DFT results

YRbOSe (Pmm2, No. 25) / DFT (PBE) (remark: doubtful: it includes the strain energy of another functional's geometry) / formation energy from the elements: -1.96 eV/atom
ZrNiO₃ (R3c, No. 161) / r2SCAN meta-GGA / formation energy from the elements: -2.69 eV/atom
AlBP₂ (Cm, No. 8) / DFT-LDA / formation energy from the elements: -0.07 eV/atom
ordered Hf₀.₅Ti₀.₅O₂ (Cmmm, No. 65) / DFT (PBE) / formation energy from the elements: -3.26 eV/atom [measured: HfTiO4 (orthorhombic alpha-PbO2 type, disordered, Pbcn): formation enthalpy = -2034 kJ/mol (powder, 298 K, oxide-melt solution calorimetry with tabulated oxide enthalpies)]
AlNbHfC (P3m1, No. 156) / r2SCAN meta-GGA / formation energy from the elements: -0.72 eV/atom
ordered PbS₀.₅Se₀.₅ (R3̄m, No. 166) / rSCAN (remark: doubtful: it includes the strain energy of another functional's geometry) / formation energy from the elements: -0.69 eV/atom
NbAlPb₂O₆ (P4/mmm, No. 123) / PW91 (remark: doubtful: it includes the strain energy of another functional's geometry) / formation energy from the elements: -2.19 eV/atom
LiCs₂SbI₆ (Fm3̄m, No. 225) / DFT-LDA / formation energy from the elements: -1.58 eV/atom